| crystal | symmetry | theory | remark | result | lab value |
|---|---|---|---|---|---|
| C6H2Br2ClF | P21/c, no. 14 | HSE06 | - | theoretical smallest valence-to-conduction band separation at the same k-point 4.82 eV; theoretical E_gap with SO coupling 4.67 eV | - |
| BaGeTeO6 | P-31c, no. 163 | HSE06 | - | theoretical smallest valence-to-conduction band separation at the same k-point 5.17 eV; theoretical E_gap with SO coupling 5.05 eV; theoretical direct gap E_g,dir with spin-orbit coupling included 5.15 eV | - |
| V2Eu2CaO8 | R-3m, no. 166 | r²SCAN | - | theoretical smallest valence-to-conduction band separation at the same k-point 0.38 eV | - |
| HoCuW2O8 | P2/c | HSE06 | 4f levels left out | theoretical smallest valence-to-conduction band separation at the same k-point 2.28 eV; theoretical E_gap with SO coupling 2.04 eV; theoretical direct gap E_g,dir with spin-orbit coupling included 2.23 eV | - |
| YVO3 | C2/c | HSE06 | - | theoretical smallest valence-to-conduction band separation at the same k-point 2.84 eV | YVO3 (perovskite, Pnma): band gap 1.7 eV (single crystal, RIXS at O K edge) |
| Ra3Rh2H12 | P-3m1 | HSE06 | - | theoretical smallest valence-to-conduction band separation at the same k-point 4.26 eV; theoretical E_gap with SO coupling 3.98 eV; theoretical direct gap E_g,dir with spin-orbit coupling included 4.13 eV | - |
| VCrRbI6 | P312, no. 149 | HSE06 | - | theoretical smallest valence-to-conduction band separation at the same k-point 1.64 eV; theoretical E_gap with SO coupling 1.59 eV | - |
| CuAgGeSe3 | Cc, no. 9 | HSE06 | - | theoretical smallest valence-to-conduction band separation at the same k-point 0.45 eV; theoretical E_gap with SO coupling 0.40 eV; theoretical direct gap E_g,dir with spin-orbit coupling included 0.42 eV | - |
| Fe4NiMgO8 | C2/m, no. 12 | r²SCAN+U | - | theoretical smallest valence-to-conduction band separation at the same k-point 2.32 eV | Fe4NiMgO8 (alloy, Fd-3m): band gap 1.92 eV (nanostructure, UV-visible spectroscopy) |
| FeTl2CsCl5 | I4/mcm, no. 140 | HSE06 | - | theoretical smallest valence-to-conduction band separation at the same k-point 3.56 eV; theoretical E_gap with SO coupling 3.45 eV | - |
| TlMnInI4 | P21/m | HSE06 | - | theoretical smallest valence-to-conduction band separation at the same k-point 3.10 eV; theoretical E_gap with SO coupling 2.82 eV | - |
| VCsCl14 | C2, no. 5 | HSE06 | - | theoretical smallest valence-to-conduction band separation at the same k-point 0.99 eV | - |
| LiCr2PaO8 | I-4m2 | HSE06 | - | theoretical smallest valence-to-conduction band separation at the same k-point 2.36 eV; theoretical E_gap with SO coupling 2.28 eV | - |
| MoInRb2F6 | Fm-3m, no. 225 | HSE06 | - | theoretical smallest valence-to-conduction band separation at the same k-point 4.19 eV | - |
| Sn2PaLi3Te6 | C2/m, no. 12 | HSE06 | - | theoretical smallest valence-to-conduction band separation at the same k-point 1.22 eV; theoretical E_gap with SO coupling 0.97 eV; theoretical direct gap E_g,dir with spin-orbit coupling included 1.07 eV | - |
| Ba2Cu2SeSF2 | P4mm | HSE06 | - | theoretical smallest valence-to-conduction band separation at the same k-point 2.65 eV; theoretical E_gap with SO coupling 2.63 eV | - |
| C11H17NO | C2, no. 5 | HSE06 | - | theoretical smallest valence-to-conduction band separation at the same k-point 5.06 eV; theoretical E_gap with SO coupling 5.04 eV | - |
| PaCs4Se4 | I-42m, no. 121 | HSE06 | - | theoretical smallest valence-to-conduction band separation at the same k-point 2.79 eV | - |
| TiCl2 | Pc | HSE06 | - | theoretical smallest valence-to-conduction band separation at the same k-point 1.91 eV | - |
| PuBa2O6 | C2/m, no. 12 | HSE06 | - | theoretical smallest valence-to-conduction band separation at the same k-point 0.94 eV | - |
| C13H12Cl2N2OZn | P-1, no. 2 | HSE06 | - | theoretical smallest valence-to-conduction band separation at the same k-point 2.93 eV; theoretical E_gap with SO coupling 2.90 eV | - |
| Ru2Ba5O9Br2 | P63/mmc, no. 194 | HSE06 | - | theoretical smallest valence-to-conduction band separation at the same k-point 2.85 eV | - |
| PuSrO2I | P21/m, no. 11 | HSE06 | - | theoretical smallest valence-to-conduction band separation at the same k-point 2.92 eV | - |
| InCdPbCl5 | C2/c, no. 15 | r²SCAN+rVV10 | - | theoretical smallest valence-to-conduction band separation at the same k-point 3.36 eV; theoretical E_gap with SO coupling 3.01 eV | - |